Calculated properties

compound, space group, case, theory, volume [Å³ per atom], experiment
ZrMo2O8, P-3m1, at 1.5 GPa, rev-vdW-DF2, 14, ZrMo2O8 (C2/c) at ambient pressure: volume 13.00 Å³/atom (diffraction)